Simulation summary

rutile-type zirconium(IV) oxide | HSE06@PBE | calculated band gap 5.5 eV [observed: ZrO2 (phase not stated): band gap 5.8 eV (gate oxide)]
plumbous chloride (space group P4_2/mnm), lattice parameters set to CaCl2 values | WC | calculated band gap 2.4 eV [observed: PbCl2 (Pnma): band gap 4.86 eV (probably a direct gap, at an unstated temperature, from optical spectra, on microcrystals embedded in NaCl)]
Ga2TeSe, ultrathin sheet, +4.5% uniaxial strain along the shortest lattice vector | DFT-PBEsol | calculated band gap 1.0 eV
WCu2S2Se2 (space group P2), uniaxial strain ε = +3% along [010] | B3LYP | calculated band gap 2.2 eV
AlGa3TlSb5 (space group R3m) | hybrid DFT (HSE06) | calculated band gap 0.0 eV
ZrSi2O6 (space group C222) | DFT-PBE | calculated band gap 5.1 eV
NaAg2NbS4 (space group I-42m) | HSE06@PBE | calculated band gap 2.0 eV
In2Ga3AlSb6 (space group P3m1), +4.5% shear strain between [1-100] and [11-20] | hybrid DFT (HSE06) (remark: doubtful: the step to a band edge, which was taken from another method's bands, may not hold here) | calculated band gap 0.0 eV
AuIrLi (space group Imma), uniaxial [100] strain of -3.6%, laterally clamped | BLYP | calculated band gap 0.0 eV
ScYBN3 (space group Imm2) | DFT-PBEsol | calculated band gap 0.8 eV
Co2TaTi (space group P4/mmm) | revPBE | calculated band gap 0.0 eV
NbBi (space group I41md) | PW91 | calculated band gap 0.0 eV
Ti8CN7 (space group Cmmm), +1% biaxial strain parallel to (001) | rSCAN | calculated band gap 0.0 eV
SnHfS2Se2 (space group Pm), uniaxial [001] strain of +2%, laterally clamped | DFT (LDA) | calculated band gap 0.0 eV
GaInPAs (space group P3m1), -2.4% (0001) biaxial strain, out-of-plane dimension fixed | HSE03 | calculated band gap 0.7 eV
SnWO5 (space group Pmn21), -3.6% uniaxial strain along [001], other dimensions held | DFT-PBE | calculated band gap 0.6 eV
W2MoO9 (space group Cmmm), -2.25% biaxial strain in the (001) plane | DFT (r2SCAN) | calculated band gap 0.6 eV
Fe3PtNi2 (space group C2/m), +2% biaxial strain in the (001) plane | revPBE | calculated band gap 0.0 eV
AlInMg3O6 (space group R3m) | DFT-PBEsol | calculated band gap 2.6 eV
PtSeTe, ultrathin sheet | DFT (LDA) | calculated band gap 0.0 eV
rutile germanium(IV) oxide (space group P4_2/mnm) | GW (G₀W₀@PBE) | calculated band gap 3.1 eV [observed: band gap 4.68 eV (rutile)]
Ta2LiNaO6 (space group R3) | DFT-PBE | calculated band gap 3.3 eV
SnHfO4 (space group P2_1), lattice parameters set to HfTiO4 values | DFT-PBEsol | calculated band gap 3.3 eV
hexagonal yttrium monoaluminate | DFT-PBEsol | calculated band gap 3.6 eV
Zn6S5Se (space group P3m1) | r²SCAN0 | calculated band gap 3.6 eV
α-quartz silicon(IV) oxide, pressure: 5 GPa | HSE06@PBE | calculated band gap 7.9 eV [observed: SiO2 (quartz, P3121) at ambient pressure: band gap 9.0 eV (approximate)]
BiCuK2Br6 (space group Fm-3m), pressure: 1 GPa | DFT-PBE | calculated band gap 0.6 eV
wurtzite gallium mononitride (space group P6_3mc) | GW (G₀W₀@PBE) | calculated band gap 2.9 eV [observed: band gap 3.4 eV (hexagonal)]
MoW3S8 (space group P-6m2), pressure: 6 GPa | DFT (r2SCAN) | calculated band gap 0.6 eV [observed: Mo0.25W0.75S2 (alloy, P63/mmc): band gap 2.27 eV (1 layer, 300 K, scanning tunnelling spectroscopy)]
inverse perovskite SnCa3O | DFT (r2SCAN) | calculated band gap 0.2 eV
lanthanum lutetium oxide (space group P3m1), uniaxial strain ε = -0.75% along [11-20] | HSE06@PBE (remark: doubtful: the k-points may have missed a band edge, or a crossing of bands) | calculated band gap 6.0 eV [observed: LaLuO3 (Pnma): optical gap 5.6 eV (at an unstated temperature, on a single crystal)]
InSbTe3 (space group Immm) | DFT-PBEsol | calculated band gap 0.0 eV